## Sr2CaO3 (space group P-3m1)
QSGW results
calculated Eg^dir: 6.927 eV

## Al5C3N (space group P6_3mc), ε_[11-20] = -1%, uniaxial
HISS results
calculated Eg^dir: 2.879 eV

## HgZnSn2Sb4 (space group I-4), +4.5% shear strain between [110] and [001]
PBE0 results
remark: doubtful: the k-mesh, or the interpolation on it, may be too coarse
calculated Eg^dir: 0.598 eV

## K2Li2TiSe4 (space group C222), +2.25% shear strain between [100] and [001]
HSE06 results
calculated Eg^dir: 2.704 eV

## CdZnIn4O8 (space group R3m), +1.6% (0001) biaxial strain
M08-SO results
calculated Eg^dir: 4.742 eV

## HfSi3C4 (space group R3m)
PBEsol results
calculated Eg^dir: 1.367 eV

## GaB2P3 (space group P3m1), +1.6% biaxial strain in the (0001) plane, other dimensions held
HSE06 results
calculated Eg^dir: 1.956 eV
energy relative to the unstrained structure: 7.105 meV atom⁻¹
mean in-plane normal stress in the tension-positive convention: 4.833 GPa

## LaNbS4 (space group I41/a)
HSE06 results
calculated Eg^dir: 2.132 eV

## Pb4SSe2Te (space group R3m), -1.5% (11-20) biaxial strain
optB86b-vdW results
calculated Eg^dir: 0.403 eV

## ZrSnS4 (space group I-4)
SOGGA11-X results
calculated Eg^dir: 4.423 eV

## GaAl2N3 (space group Imm2), at 3 GPa
HSE06 results
calculated Eg^dir: 4.651 eV
measured: GaAl2N3 (alloy, P63mc): band gap 4.87 eV (film, optical transmittance and reflectance)

## SrAg2Se2 (space group P-3m1), same cell size and shape as SrAg2S2
r²SCAN results
calculated Eg^dir: 1.124 eV

## sodium gallate (space group I-42d)
RS-DDH results
calculated Eg^dir: 5.965 eV

## SnSiO4 (space group P-421m)
HSE06 results
calculated Eg^dir: 4.057 eV

## GaAl2P3 (space group P3m1), P = 4 GPa
HSE06 results
calculated Eg^dir: 3.264 eV

## Sn3S4Se2 (space group P3m1)
DD-RSH-CAM results
calculated Eg^dir: 2.284 eV